Computed values

Formula & Space group & Case & Method & Remark & Maximum zone-center phonon frequency (no LO-TO splitting) [1/cm] & lab value \\
\hline
Ca$_{4}$Pd & #221 & - & PET-OMat-S (machine-learned potential) & without LO-TO splitting & 214 & - \\
Sb$_{2}$Se$_{2}$Te & #160 & uniaxial [1$\bar{1}$00] strain of +2.4% & LDA & without LO-TO splitting & 187 & - \\
open-framework silicon (Si24) & - & shear strain of +2.25% between the [010] and [001] directions & spline MEAM (force field) & without LO-TO splitting & 614 & unstrained Si (diamond cubic, Fd-3m): highest zone-centre phonon 520 cm⁻¹ (single crystal, micro-Raman) \\
Si$_{3}$Ge$_{7}$ & #160 & ε$_{biax}$ = -2% in the (0001) plane & PBEsol & without LO-TO splitting & 490 & - \\
Sn5S4Se & R-3m & on the lattice of Pb5S4Se & PET-OMAD-S (machine-learned potential) & without LO-TO splitting & 196 & - \\
CrRu$_{3}$ & #221 & - & MACE-MPA-0 (machine-learned potential) & without LO-TO splitting & 166 & - \\
LuSnSbO6 & P312 & - & vdW-DF2 & without LO-TO splitting & 612 & - \\
WMo$_{3}$Se$_{8}$ & #187 & uniaxial [11$\bar{2}$0] strain of +0.75% & GFN1-xTB (tight binding) & doubtful: it relaxed to a cell whose proportions differ from the given one's by over 8%; without LO-TO splitting & 300 & - \\
Sc$_{2}$Hf$_{2}$O$_{7}$ & #12 & - & HSE06 & without LO-TO splitting & 930 & - \\
Ba2CN2BrI & Cm & at 1.5 GPa & r2SCAN & without LO-TO splitting & 2013 & - \\
Fe$_{3}$Ir$_{4}$Ga & #123 & - & PBEsol & without LO-TO splitting & 267 & - \\
chalcopyrite cadmium silicon phosphide & - & uniaxial [100] strain of +1.5% & BLYP & without LO-TO splitting & 430 & - \\
CsC2O2 & C2/m & +2.4% uniaxial strain along [010], other dimensions held & r2SCAN & without LO-TO splitting & 1784 & - \\
nickel disilicide & #58 & in the PtSi$_{2}$ lattice & PBEsol & without LO-TO splitting & 336 & - \\
LiAlSe2 & I-42d & on the lattice of LiAlS2 & PBEsol & without LO-TO splitting & 466 & - \\
Sr2BiCl2 & I4/mmm & - & HSE06 & without LO-TO splitting & 247 & - \\